Relaxed structures from a DFT study of Ir on Bi's site in Bi2Se3 (R-3m)

They can include metastable forms and reference structures, such as a clean host or a free molecule. Learned potentials proposed many of the starting structures, and made any amorphous part.

A periodic cell (Bi19IrSe30), relaxed in r2SCAN+rVV10:
50
Lattice="-10.3616 3.5894 0 -4.1447 -4.7858 -9.76 -6.217 -5.9823 9.76" pbc="T T T"
Se -4.155 -4.783 -9.748
Bi -12.414 -2.39 -7.774
Bi -8.29 -2.406 -7.792
Se -14.522 -3.588 -6.27
Se -10.339 -3.614 -6.243
Se -6.248 -3.61 -6.241
Se -12.408 0.048 -6.234
Se -16.59 -4.813 -3.479
Se -12.469 -4.803 -3.454
Se -8.301 -4.801 -3.46
Se -14.515 -1.213 -3.477
Se -6.235 -1.198 -3.464
Se -10.31 -1.214 -3.447
Bi -18.669 -5.969 -1.896
Bi -14.532 -6.006 -1.939
Bi -10.375 -5.994 -1.893
Bi -6.219 -5.989 -1.915
Bi -12.45 -2.408 -1.9
Bi -8.305 -2.384 -1.931
Bi -4.138 -2.39 -1.937
Bi -10.344 1.229 -1.916
Se -16.592 -7.182 0.017
Se -12.441 -7.186 0.016
Se -8.311 -7.203 0.005
Se -10.356 -3.582 -0.003
Se -8.298 0.007 0.007
Se -4.162 0 -0.007
Se -5.978 -3.72 0.159
Se -14.488 -3.325 0.173
Se -12.664 -0.124 0.169
Ir -14.503 -1.192 1.613
Bi -8.239 -4.777 1.938
Bi -16.545 -4.745 1.934
Bi -12.445 -4.747 1.93
Bi -6.208 -1.261 1.928
Bi -10.416 -1.201 1.926
Bi -2.093 -1.248 1.926
Bi -10.371 -8.359 2.006
Se -5.866 -5.779 3.166
Se -4.148 -2.786 3.164
Se -12.779 -2.193 3.166
Se -14.495 -5.956 3.487
Se -10.33 -5.94 3.529
Se -8.31 -2.409 3.49
Se -8.25 -7.171 6.273
Se -14.568 -3.62 6.288
Se -6.219 -3.593 6.287
Se -10.399 -3.542 6.284
Bi -12.463 -4.787 7.881
Bi -8.284 -4.767 7.859

A periodic cell (Bi19IrSe30, charge +2, atomic moments summing to 1.5 μB), relaxed in r2SCAN+rVV10:
50
Lattice="-10.3616 3.5894 0 -4.1447 -4.7858 -9.76 -6.217 -5.9823 9.76" pbc="T T T"
Bi -12.409 -2.378 -7.779
Bi -8.288 -2.412 -7.788
Se -14.514 -3.576 -6.264
Se -10.339 -3.629 -6.236
Se -6.241 -3.613 -6.234
Se -12.414 0.051 -6.235
Se -16.598 -4.797 -3.497
Se -12.453 -4.792 -3.46
Se -8.282 -4.811 -3.477
Se -14.505 -1.214 -3.47
Se -10.314 -1.227 -3.468
Se -6.195 -1.198 -3.477
Bi -14.52 -6.013 -1.952
Bi -8.31 -2.388 -1.966
Bi -18.662 -5.961 -1.915
Bi -10.367 -6.005 -1.905
Bi -6.225 -6 -1.923
Bi -12.447 -2.417 -1.907
Bi -4.143 -2.396 -1.929
Bi -10.327 1.232 -1.95
Se -16.586 -7.171 0.017
Se -12.446 -7.164 0.009
Se -8.311 -7.207 0.01
Se -10.328 -3.594 0.009
Se -8.301 -0.001 0.018
Se -4.174 0.009 0.004
Se -0.018 -0.012 0.022
Se -5.969 -3.742 0.205
Se -14.491 -3.304 0.193
Se -12.683 -0.126 0.2
Ir -14.504 -1.186 1.668
Bi -16.555 -4.772 1.927
Bi -12.46 -4.769 1.93
Bi -8.274 -4.766 1.93
Bi -10.401 -1.171 1.918
Bi -6.231 -1.236 1.935
Bi -2.07 -1.227 1.942
Bi -10.373 -8.373 1.993
Se -5.884 -5.779 3.176
Se -4.161 -2.771 3.184
Se -12.764 -2.187 3.18
Se -14.494 -5.956 3.506
Se -10.34 -5.932 3.519
Se -8.345 -2.385 3.486
Se -8.284 -7.194 6.281
Se -14.556 -3.616 6.259
Se -6.234 -3.61 6.273
Se -10.387 -3.545 6.275
Bi -12.441 -4.787 7.863
Bi -8.284 -4.778 7.862

A periodic cell (Bi19IrSe30, charge +4), relaxed in r2SCAN+rVV10:
50
Lattice="-10.3616 3.5894 0 -4.1447 -4.7858 -9.76 -6.217 -5.9823 9.76" pbc="T T T"
Bi -12.407 -2.37 -7.786
Bi -8.297 -2.409 -7.785
Se -14.51 -3.566 -6.265
Se -10.337 -3.632 -6.224
Se -6.252 -3.607 -6.223
Se -12.428 0.059 -6.235
Se -16.602 -4.78 -3.522
Se -12.432 -4.774 -3.471
Se -8.257 -4.812 -3.494
Se -14.49 -1.214 -3.471
Se -10.316 -1.232 -3.488
Se -6.159 -1.203 -3.488
Bi -14.507 -6.015 -1.966
Bi -8.305 -2.385 -1.99
Bi -10.311 1.246 -1.978
Bi -18.648 -5.951 -1.937
Bi -10.355 -6.01 -1.926
Bi -6.22 -5.999 -1.925
Bi -12.433 -2.413 -1.909
Bi -4.144 -2.409 -1.91
Se -16.577 -7.16 0.01
Se -8.316 -7.208 0.011
Se -12.457 -7.143 -0.009
Se -10.309 -3.609 0.016
Se -8.294 0.001 0.022
Se -4.184 0.023 0.009
Se -0.023 -0.023 0.028
Se -5.97 -3.762 0.247
Se -14.492 -3.297 0.221
Se -12.692 -0.13 0.236
Ir -14.505 -1.19 1.715
Bi -16.565 -4.78 1.914
Bi -12.469 -4.784 1.936
Bi -8.289 -4.76 1.93
Bi -10.392 -1.153 1.908
Bi -10.383 -8.378 1.996
Bi -6.237 -1.232 1.953
Bi -2.069 -1.214 1.954
Se -5.897 -5.784 3.187
Se -4.165 -2.767 3.212
Se -12.742 -2.182 3.185
Se -14.509 -5.947 3.519
Se -10.343 -5.934 3.529
Se -8.367 -2.369 3.491
Se -14.536 -3.609 6.22
Se -8.312 -7.216 6.288
Se -6.238 -3.628 6.254
Se -10.366 -3.549 6.261
Bi -12.421 -4.781 7.843
Bi -8.284 -4.787 7.864

A periodic cell (Bi19IrSe30, charge +4, atomic moments summing to 1.4 μB), relaxed in r2SCAN+rVV10:
50
Lattice="-10.3616 3.5894 0 -4.1447 -4.7858 -9.76 -6.217 -5.9823 9.76" pbc="T T T"
Bi -12.405 -2.381 -7.782
Bi -8.29 -2.424 -7.781
Se -14.524 -3.567 -6.271
Se -10.338 -3.65 -6.237
Se -6.23 -3.632 -6.23
Se -12.417 0.057 -6.235
Se -16.607 -4.776 -3.516
Se -12.431 -4.77 -3.459
Se -8.245 -4.813 -3.479
Se -10.338 -1.25 -3.464
Se -14.478 -1.22 -3.473
Se -6.198 -1.188 -3.504
Bi -14.513 -6.012 -1.976
Bi -8.306 -2.385 -1.974
Bi -10.319 1.247 -1.976
Bi -18.649 -5.956 -1.929
Bi -10.35 -6.014 -1.908
Bi -6.219 -5.994 -1.934
Bi -12.444 -2.415 -1.896
Bi -4.151 -2.391 -1.939
Se -16.572 -7.16 0.024
Se -8.3 -7.204 0.017
Se -12.452 -7.141 0.011
Se -10.319 -3.6 0.018
Se -8.293 0 0.021
Se -4.183 0.007 -0.001
Se -0.024 -0.021 0.035
Se -5.971 -3.759 0.226
Se -14.489 -3.3 0.242
Se -12.719 -0.131 0.208
Ir -14.517 -1.201 1.7
Bi -16.57 -4.797 1.938
Bi -8.295 -4.754 1.926
Bi -10.405 -1.156 1.91
Bi -6.242 -1.227 1.927
Bi -2.061 -1.211 1.928
Bi -10.373 -8.371 1.987
Bi -12.458 -4.778 1.957
Se -5.904 -5.794 3.186
Se -4.164 -2.78 3.185
Se -12.759 -2.189 3.199
Se -14.498 -5.964 3.522
Se -10.35 -5.935 3.536
Se -8.362 -2.367 3.476
Se -14.55 -3.611 6.229
Se -8.3 -7.195 6.28
Se -6.231 -3.623 6.272
Se -10.372 -3.547 6.261
Bi -12.43 -4.783 7.836
Bi -8.291 -4.772 7.863

A periodic cell (Bi19IrSe30, charge +1, atomic moments summing to 0.7 μB), relaxed in r2SCAN+rVV10:
50
Lattice="-10.3616 3.5894 0 -4.1447 -4.7858 -9.76 -6.217 -5.9823 9.76" pbc="T T T"
Se -4.159 -4.787 -9.743
Bi -12.405 -2.387 -7.773
Bi -8.285 -2.407 -7.784
Se -14.511 -3.586 -6.267
Se -10.333 -3.61 -6.235
Se -6.24 -3.611 -6.234
Se -12.404 0.045 -6.23
Se -16.596 -4.808 -3.483
Se -12.459 -4.803 -3.456
Se -8.29 -4.811 -3.467
Se -14.505 -1.211 -3.472
Se -10.312 -1.217 -3.462
Se -6.209 -1.188 -3.479
Bi -8.307 -2.385 -1.956
Bi -18.67 -5.968 -1.9
Bi -14.533 -6.007 -1.945
Bi -10.37 -6.007 -1.898
Bi -6.225 -6.002 -1.918
Bi -12.449 -2.417 -1.906
Bi -4.144 -2.388 -1.939
Bi -10.335 1.232 -1.934
Se -16.587 -7.177 0.019
Se -12.438 -7.174 0.019
Se -8.305 -7.202 0.011
Se -10.332 -3.584 0.005
Se -8.31 -0.004 0.011
Se -4.175 -0.001 0.003
Se -5.976 -3.733 0.178
Se -14.478 -3.329 0.182
Se -12.691 -0.131 0.177
Ir -14.511 -1.199 1.626
Bi -16.551 -4.765 1.93
Bi -12.45 -4.758 1.931
Bi -8.26 -4.765 1.924
Bi -10.409 -1.174 1.912
Bi -6.202 -1.242 1.937
Bi -2.089 -1.243 1.945
Bi -10.369 -8.375 2
Se -5.877 -5.769 3.161
Se -4.157 -2.782 3.186
Se -12.774 -2.18 3.163
Se -14.488 -5.953 3.5
Se -10.309 -5.934 3.52
Se -8.346 -2.391 3.471
Se -8.279 -7.181 6.284
Se -14.565 -3.617 6.27
Se -6.238 -3.607 6.287
Se -10.403 -3.542 6.279
Bi -12.45 -4.78 7.877
Bi -8.29 -4.765 7.871

A periodic cell (Bi19IrSe30, charge +3, atomic moments summing to 0.7 μB), relaxed in r2SCAN+rVV10:
50
Lattice="-10.3616 3.5894 0 -4.1447 -4.7858 -9.76 -6.217 -5.9823 9.76" pbc="T T T"
Se -14.519 -1.211 -9.734
Bi -12.407 -2.378 -7.777
Bi -8.287 -2.418 -7.776
Se -14.513 -3.568 -6.259
Se -10.335 -3.632 -6.227
Se -6.231 -3.614 -6.224
Se -12.418 0.054 -6.233
Se -16.6 -4.788 -3.503
Se -12.437 -4.789 -3.461
Se -8.264 -4.812 -3.487
Se -14.489 -1.214 -3.468
Se -10.319 -1.234 -3.48
Se -6.188 -1.19 -3.496
Bi -14.515 -6.013 -1.961
Bi -8.306 -2.386 -1.985
Bi -10.32 1.234 -1.967
Bi -18.659 -5.965 -1.919
Bi -10.355 -6.016 -1.913
Bi -6.222 -5.996 -1.923
Bi -12.441 -2.42 -1.9
Bi -4.151 -2.396 -1.925
Se -16.575 -7.17 0.021
Se -12.443 -7.152 0.006
Se -8.3 -7.206 0.012
Se -10.328 -3.598 0.01
Se -8.308 -0.004 0.015
Se -4.183 0.014 0.001
Se -5.971 -3.757 0.224
Se -14.489 -3.307 0.208
Se -12.707 -0.13 0.207
Ir -14.512 -1.199 1.695
Bi -16.563 -4.788 1.925
Bi -12.466 -4.776 1.943
Bi -8.292 -4.747 1.921
Bi -6.235 -1.23 1.937
Bi -2.069 -1.223 1.946
Bi -10.405 -1.149 1.914
Bi -10.374 -8.375 1.99
Se -5.906 -5.781 3.17
Se -4.168 -2.766 3.188
Se -12.76 -2.187 3.184
Se -14.499 -5.959 3.525
Se -10.337 -5.929 3.528
Se -8.367 -2.368 3.481
Se -14.558 -3.612 6.234
Se -8.302 -7.206 6.285
Se -6.228 -3.621 6.268
Se -10.376 -3.55 6.27
Bi -12.434 -4.779 7.848
Bi -8.28 -4.781 7.862

A periodic cell (Bi19IrSe30, charge +3, atomic moments summing to 2.1 μB), relaxed in r2SCAN+rVV10:
50
Lattice="-10.3616 3.5894 0 -4.1447 -4.7858 -9.76 -6.217 -5.9823 9.76" pbc="T T T"
Bi -12.406 -2.382 -7.784
Bi -8.29 -2.418 -7.793
Se -14.521 -3.575 -6.275
Se -10.34 -3.648 -6.247
Se -6.239 -3.632 -6.238
Se -12.409 0.054 -6.238
Se -16.604 -4.785 -3.508
Se -12.448 -4.77 -3.457
Se -8.264 -4.811 -3.471
Se -14.494 -1.218 -3.476
Se -10.335 -1.244 -3.454
Se -6.206 -1.195 -3.485
Bi -14.521 -6.012 -1.967
Bi -8.309 -2.388 -1.956
Bi -10.329 1.245 -1.956
Bi -18.654 -5.956 -1.921
Bi -10.363 -6.004 -1.899
Bi -6.223 -5.994 -1.934
Bi -12.45 -2.41 -1.902
Bi -4.145 -2.392 -1.941
Se -16.581 -7.16 0.023
Se -12.451 -7.152 0.018
Se -8.309 -7.206 0.014
Se -10.323 -3.597 0.018
Se -8.287 0.004 0.025
Se -4.173 0.004 0.002
Se -0.026 -0.017 0.03
Se -5.974 -3.745 0.205
Se -14.492 -3.295 0.226
Se -12.693 -0.128 0.202
Ir -14.512 -1.189 1.67
Bi -16.561 -4.784 1.941
Bi -12.451 -4.772 1.945
Bi -8.278 -4.77 1.932
Bi -10.399 -1.177 1.916
Bi -6.237 -1.234 1.924
Bi -2.062 -1.218 1.927
Bi -10.373 -8.371 1.987
Se -5.882 -5.79 3.187
Se -4.157 -2.784 3.18
Se -12.764 -2.188 3.19
Se -14.495 -5.962 3.501
Se -10.352 -5.937 3.524
Se -8.339 -2.384 3.48
Se -8.284 -7.182 6.279
Se -14.552 -3.617 6.257
Se -6.234 -3.61 6.278
Se -10.383 -3.542 6.267
Bi -12.438 -4.789 7.855
Bi -8.293 -4.767 7.862

A periodic cell (Bi37IrSe57), relaxed in r2SCAN+rVV10:
95
Lattice="-4.1447 9.5717 -9.76 -14.5063 3.5894 0 -4.1447 11.9646 9.76" pbc="T T T"
Bi -16.584 11.959 -7.838
Bi -12.438 11.973 -7.834
Bi -8.296 11.959 -7.841
Se -4.139 7.166 -6.299
Se -14.508 10.765 -6.3
Se -10.361 10.76 -6.298
Se -6.219 10.759 -6.3
Se -16.582 14.354 -6.292
Se -12.417 14.376 -6.295
Se -8.287 14.365 -6.309
Se -10.358 5.98 -3.47
Se -6.203 5.977 -3.457
Se -16.584 9.558 -3.47
Se -12.434 9.57 -3.463
Se -8.282 9.578 -3.457
Se -4.141 9.573 -3.472
Se -14.5 13.166 -3.452
Se -6.226 13.154 -3.463
Se -16.569 16.739 -3.462
Se -12.461 16.72 -3.483
Se -8.301 16.752 -3.468
Se -10.313 13.135 -3.445
Bi -12.421 4.776 -1.927
Bi -8.284 4.783 -1.919
Bi -4.134 4.774 -1.935
Bi -14.495 8.356 -1.928
Bi -10.354 8.372 -1.915
Bi -6.202 8.379 -1.919
Bi -12.43 11.944 -1.889
Bi -16.573 11.953 -1.931
Bi -8.297 11.971 -1.938
Bi -18.649 15.558 -1.928
Bi -14.501 15.552 -1.921
Bi -10.348 15.556 -1.887
Bi -6.22 15.564 -1.917
Bi -16.583 19.146 -1.923
Bi -12.438 19.147 -1.913
Bi -8.292 19.149 -1.932
Se -0.009 0.01 -0.001
Se -10.357 3.583 -0.003
Se -6.214 3.59 -0.005
Se -2.071 3.583 -0.008
Se -12.435 7.17 -0.01
Se -8.288 7.173 -0.012
Se -14.495 10.745 -0.027
Se -10.353 10.762 -0.003
Se -8.302 14.345 0.001
Se -12.431 14.351 -0.002
Se -18.658 17.948 -0.02
Se -10.36 17.93 0.004
Se -14.514 17.951 -0.008
Se -20.736 21.531 -0.003
Se -16.575 21.538 -0.004
Se -12.445 21.516 0.002
Se -16.792 14.225 0.139
Se -4.143 7.441 0.16
Se -5.983 10.621 0.165
Ir -4.14 9.561 1.6
Bi -14.515 5.996 1.93
Bi -10.358 5.978 1.933
Bi -6.191 6.015 1.9
Bi -16.616 9.604 1.895
Bi -12.435 9.558 1.94
Bi -8.248 9.568 1.907
Bi -14.564 13.147 1.902
Bi -10.39 13.134 1.942
Bi -6.199 13.094 1.9
Bi -16.618 16.698 1.898
Bi -12.456 16.731 1.924
Bi -8.284 16.72 1.932
Bi -18.666 20.315 1.929
Bi -14.539 20.309 1.936
Bi -10.367 20.323 1.921
Se -16.913 12.146 3.135
Se -18.651 15.152 3.133
Se -5.875 8.563 3.155
Se -14.518 8.406 3.47
Se -10.337 8.359 3.468
Se -12.471 11.94 3.48
Se -8.279 11.952 3.46
Se -14.537 15.528 3.45
Se -10.374 15.542 3.469
Se -6.193 15.511 3.47
Se -16.615 19.108 3.476
Se -12.438 19.131 3.466
Se -14.527 10.775 6.29
Se -10.358 10.777 6.299
Se -6.228 10.779 6.293
Se -16.588 14.35 6.281
Se -12.44 14.351 6.293
Se -8.294 14.412 6.317
Se -18.649 17.91 6.286
Bi -14.514 13.167 7.835
Bi -10.379 13.166 7.861
Bi -6.198 13.163 7.862

A periodic cell (Bi37IrSe57, charge +2, atomic moments summing to 1.4 μB), relaxed in r2SCAN+rVV10 with forces of up to 0.12 eV/Å left:
95
Lattice="-4.1447 9.5717 -9.76 -14.5063 3.5894 0 -4.1447 11.9646 9.76" pbc="T T T"
Bi -8.291 11.944 -7.841
Bi -16.586 11.957 -7.843
Bi -12.442 11.953 -7.843
Se -4.14 7.174 -6.299
Se -10.365 10.747 -6.3
Se -14.502 10.758 -6.304
Se -6.212 10.755 -6.299
Se -16.573 14.355 -6.304
Se -12.402 14.375 -6.302
Se -8.285 14.353 -6.31
Se -10.363 5.981 -3.48
Se -6.213 5.978 -3.477
Se -16.578 9.583 -3.476
Se -12.424 9.562 -3.468
Se -8.284 9.573 -3.475
Se -4.139 9.572 -3.473
Se -14.503 13.15 -3.474
Se -10.32 13.135 -3.453
Se -6.205 13.148 -3.476
Se -16.584 16.743 -3.48
Se -12.446 16.737 -3.505
Se -8.306 16.753 -3.489
Bi -4.145 4.766 -1.951
Bi -8.306 11.971 -1.959
Bi -14.473 15.57 -1.967
Bi -12.423 4.784 -1.933
Bi -8.293 4.791 -1.926
Bi -14.49 8.362 -1.927
Bi -10.353 8.361 -1.924
Bi -6.222 8.366 -1.94
Bi -16.574 11.949 -1.947
Bi -12.43 11.935 -1.903
Bi -18.657 15.563 -1.943
Bi -10.337 15.564 -1.898
Bi -6.213 15.575 -1.928
Bi -16.592 19.163 -1.929
Bi -12.431 19.165 -1.929
Bi -8.282 19.156 -1.94
Se -10.357 3.595 -0.003
Se -6.208 3.622 0.004
Se -2.074 3.586 -0.012
Se -12.43 7.181 -0.007
Se -8.276 7.181 -0.008
Se -14.49 10.758 -0.017
Se -10.336 10.764 0.002
Se -12.44 14.346 -0.007
Se -8.305 14.343 -0.003
Se -18.667 17.95 -0.027
Se -14.523 17.939 -0.015
Se -10.372 17.928 -0.008
Se -20.739 21.526 -0.009
Se -16.576 21.545 -0.013
Se -12.454 21.517 -0.004
Se -4.132 7.466 0.175
Se -5.974 10.626 0.174
Se -16.834 14.203 0.16
Ir -4.159 9.57 1.621
Bi -14.517 5.987 1.923
Bi -10.369 5.975 1.913
Bi -6.193 5.983 1.898
Bi -16.603 9.577 1.895
Bi -12.453 9.561 1.927
Bi -8.276 9.579 1.894
Bi -6.219 13.127 1.9
Bi -14.533 13.174 1.89
Bi -10.388 13.162 1.931
Bi -16.584 16.721 1.883
Bi -8.292 16.735 1.93
Bi -12.43 16.753 1.926
Bi -18.673 20.32 1.919
Bi -14.516 20.322 1.928
Bi -10.363 20.328 1.918
Se -16.902 12.157 3.122
Se -18.64 15.167 3.137
Se -5.883 8.565 3.165
Se -14.529 15.548 3.443
Se -14.515 8.398 3.468
Se -10.331 8.381 3.46
Se -12.502 11.969 3.46
Se -8.293 11.957 3.45
Se -6.202 15.532 3.469
Se -10.372 15.553 3.476
Se -16.608 19.076 3.454
Se -12.434 19.138 3.468
Se -14.526 10.787 6.283
Se -10.369 10.792 6.292
Se -6.226 10.777 6.271
Se -16.594 14.359 6.275
Se -12.445 14.364 6.288
Se -8.296 14.413 6.303
Se -18.66 17.927 6.285
Bi -14.515 13.179 7.829
Bi -6.198 13.167 7.85
Bi -10.385 13.169 7.852
Se -4.156 11.971 9.751

A periodic cell (Bi37IrSe57), relaxed in r2SCAN+rVV10:
95
Lattice="-4.1447 9.5717 -9.76 -14.5063 3.5894 0 -4.1447 11.9646 9.76" pbc="T T T"
Bi -16.576 11.96 -7.825
Bi -12.429 11.983 -7.821
Bi -8.293 11.966 -7.828
Se -4.142 7.168 -6.277
Se -14.507 10.769 -6.274
Se -10.363 10.761 -6.276
Se -6.22 10.766 -6.275
Se -16.579 14.358 -6.273
Se -12.415 14.39 -6.262
Se -8.283 14.374 -6.289
Se -10.362 5.974 -3.489
Se -6.207 5.972 -3.48
Se -16.586 9.558 -3.484
Se -12.437 9.561 -3.489
Se -8.286 9.572 -3.48
Se -4.14 9.566 -3.493
Se -10.307 13.131 -3.466
Se -6.226 13.149 -3.481
Se -14.494 13.164 -3.481
Se -16.567 16.743 -3.487
Se -12.449 16.729 -3.472
Se -8.309 16.752 -3.491
Bi -4.142 4.764 -1.952
Bi -14.481 15.56 -1.967
Bi -12.431 4.771 -1.932
Bi -8.295 4.779 -1.924
Bi -14.5 8.35 -1.936
Bi -10.367 8.364 -1.923
Bi -6.209 8.371 -1.932
Bi -12.43 11.935 -1.902
Bi -16.573 11.958 -1.937
Bi -8.299 11.961 -1.949
Bi -18.649 15.549 -1.936
Bi -10.34 15.545 -1.882
Bi -6.23 15.561 -1.93
Bi -8.299 19.14 -1.941
Bi -16.587 19.15 -1.938
Bi -12.447 19.159 -1.911
Se -0.011 0.006 0.003
Se -10.357 3.583 0.002
Se -6.214 3.589 -0.006
Se -2.075 3.58 -0.011
Se -12.436 7.171 -0.006
Se -8.289 7.175 -0.015
Se -14.487 10.744 -0.028
Se -10.357 10.765 -0.008
Se -12.44 14.349 -0.01
Se -8.304 14.342 0
Se -14.521 17.942 -0.017
Se -10.361 17.929 0.006
Se -18.657 17.95 -0.024
Se -20.736 21.528 0.001
Se -16.577 21.542 -0.003
Se -12.447 21.521 0.008
Se -4.137 7.441 0.16
Se -5.982 10.629 0.162
Se -16.808 14.215 0.159
Ir -4.145 9.563 1.613
Bi -14.51 6.002 1.938
Bi -10.349 5.986 1.948
Bi -6.182 6.027 1.903
Bi -16.606 9.606 1.905
Bi -8.236 9.573 1.91
Bi -10.386 13.14 1.947
Bi -6.196 13.1 1.907
Bi -14.563 13.155 1.905
Bi -16.61 16.693 1.899
Bi -12.449 16.735 1.928
Bi -8.278 16.723 1.94
Bi -18.658 20.319 1.943
Bi -14.535 20.313 1.94
Bi -10.365 20.333 1.936
Bi -12.421 9.562 1.958
Se -5.882 8.564 3.155
Se -16.913 12.146 3.151
Se -18.655 15.16 3.152
Se -14.511 8.407 3.497
Se -10.322 8.362 3.502
Se -12.472 11.945 3.499
Se -8.279 11.955 3.477
Se -14.534 15.532 3.468
Se -10.376 15.544 3.487
Se -6.19 15.519 3.495
Se -16.614 19.104 3.496
Se -12.444 19.13 3.484
Se -14.537 10.776 6.261
Se -10.359 10.778 6.276
Se -6.228 10.762 6.271
Se -16.589 14.347 6.261
Se -12.444 14.349 6.275
Se -8.292 14.402 6.293
Se -18.652 17.9 6.263
Bi -14.524 13.162 7.828
Bi -6.204 13.148 7.851
Bi -10.387 13.165 7.857

A periodic cell (Bi37IrSe57, charge +1, atomic moments summing to 0.7 μB), relaxed in r2SCAN+rVV10:
95
Lattice="-4.1447 9.5717 -9.76 -14.5063 3.5894 0 -4.1447 11.9646 9.76" pbc="T T T"
Bi -16.576 11.962 -7.827
Bi -12.431 11.98 -7.819
Bi -8.29 11.964 -7.825
Se -4.142 7.173 -6.277
Se -14.506 10.767 -6.274
Se -10.362 10.761 -6.274
Se -6.214 10.769 -6.276
Se -16.572 14.362 -6.278
Se -12.41 14.392 -6.263
Se -8.279 14.371 -6.285
Se -10.36 5.976 -3.499
Se -6.207 5.978 -3.49
Se -16.584 9.565 -3.493
Se -12.431 9.564 -3.5
Se -8.281 9.574 -3.49
Se -4.134 9.568 -3.502
Se -10.305 13.136 -3.481
Se -14.487 13.162 -3.493
Se -6.214 13.155 -3.492
Se -16.564 16.749 -3.499
Se -12.446 16.735 -3.483
Se -8.307 16.764 -3.512
Bi -4.143 4.767 -1.962
Bi -8.299 11.968 -1.965
Bi -14.473 15.569 -1.98
Bi -12.429 4.777 -1.944
Bi -8.293 4.784 -1.933
Bi -14.495 8.357 -1.947
Bi -10.361 8.367 -1.934
Bi -6.21 8.374 -1.943
Bi -12.43 11.939 -1.919
Bi -16.573 11.963 -1.946
Bi -18.644 15.553 -1.949
Bi -10.332 15.557 -1.903
Bi -6.224 15.569 -1.941
Bi -8.291 19.15 -1.948
Bi -16.584 19.158 -1.941
Bi -12.442 19.167 -1.922
Se -0.008 0.01 -0.004
Se -10.355 3.592 0
Se -6.21 3.602 -0.004
Se -2.073 3.593 -0.012
Se -12.431 7.178 -0.009
Se -8.282 7.181 -0.017
Se -14.483 10.753 -0.03
Se -10.34 10.767 -0.009
Se -8.305 14.345 -0.005
Se -12.443 14.354 -0.015
Se -14.519 17.941 -0.021
Se -10.363 17.933 -0.002
Se -18.662 17.953 -0.027
Se -20.735 21.531 -0.008
Se -16.581 21.543 -0.01
Se -12.447 21.524 0.002
Se -4.133 7.453 0.164
Se -5.965 10.627 0.169
Se -16.822 14.215 0.162
Ir -4.144 9.566 1.637
Bi -14.508 6 1.937
Bi -10.35 5.988 1.935
Bi -6.184 6.013 1.904
Bi -16.606 9.598 1.901
Bi -12.431 9.569 1.941
Bi -8.252 9.583 1.909
Bi -6.209 13.114 1.904
Bi -14.547 13.175 1.9
Bi -10.382 13.155 1.941
Bi -16.595 16.706 1.898
Bi -12.442 16.748 1.933
Bi -8.279 16.732 1.938
Bi -18.661 20.322 1.937
Bi -14.528 20.32 1.939
Bi -10.362 20.338 1.934
Se -16.903 12.151 3.148
Se -18.656 15.177 3.148
Se -5.889 8.565 3.151
Se -14.514 8.412 3.491
Se -10.323 8.378 3.495
Se -12.486 11.964 3.487
Se -8.288 11.963 3.479
Se -14.528 15.542 3.474
Se -6.196 15.518 3.493
Se -10.371 15.554 3.487
Se -16.612 19.101 3.489
Se -12.44 19.139 3.485
Se -16.592 14.352 6.246
Se -14.531 10.779 6.253
Se -10.363 10.786 6.267
Se -6.225 10.767 6.256
Se -12.442 14.353 6.267
Se -8.291 14.402 6.286
Se -18.652 17.908 6.254
Bi -14.522 13.167 7.815
Bi -10.385 13.168 7.846
Bi -6.203 13.153 7.84

A periodic cell (Bi19IrSe30, charge +3, net moment 1 μB), relaxed in HSE06 with forces of up to 0.17 eV/Å left:
50
Lattice="-10.3616 3.5894 0 -4.1447 -4.7858 -9.76 -6.217 -5.9823 9.76" pbc="T T T"
Bi -12.403 -2.381 -7.806
Bi -8.283 -2.417 -7.797
Se -14.508 -3.572 -6.32
Se -10.334 -3.635 -6.29
Se -6.228 -3.611 -6.278
Se -12.418 0.044 -6.286
Se -16.603 -4.776 -3.438
Se -12.445 -4.783 -3.403
Se -8.255 -4.8 -3.424
Se -14.483 -1.212 -3.421
Se -10.313 -1.236 -3.434
Se -6.174 -1.19 -3.449
Bi -8.305 -2.377 -1.971
Bi -10.319 1.238 -1.953
Bi -18.662 -5.968 -1.904
Bi -14.521 -6.015 -1.943
Bi -10.359 -6.008 -1.895
Bi -6.223 -5.99 -1.908
Bi -12.437 -2.419 -1.882
Bi -4.153 -2.399 -1.901
Se -16.577 -7.168 0.02
Se -8.295 -7.202 0.009
Se -12.441 -7.147 0.001
Se -10.322 -3.596 0.011
Se -8.307 -0.011 0.016
Se -4.188 0.012 -0.006
Se -0.021 -0.012 0.021
Se -5.968 -3.764 0.222
Se -14.48 -3.296 0.209
Se -12.716 -0.146 0.21
Ir -14.522 -1.199 1.667
Bi -16.556 -4.789 1.912
Bi -12.466 -4.774 1.932
Bi -8.288 -4.749 1.904
Bi -10.411 -1.153 1.893
Bi -6.225 -1.238 1.914
Bi -2.069 -1.231 1.929
Bi -10.373 -8.377 1.974
Se -5.912 -5.778 3.119
Se -4.17 -2.77 3.136
Se -12.762 -2.185 3.124
Se -8.359 -2.367 3.416
Se -14.493 -5.958 3.486
Se -10.329 -5.93 3.483
Se -8.319 -7.213 6.344
Se -14.562 -3.623 6.28
Se -6.24 -3.62 6.343
Se -10.382 -3.548 6.334
Bi -12.439 -4.778 7.873
Bi -8.286 -4.779 7.884
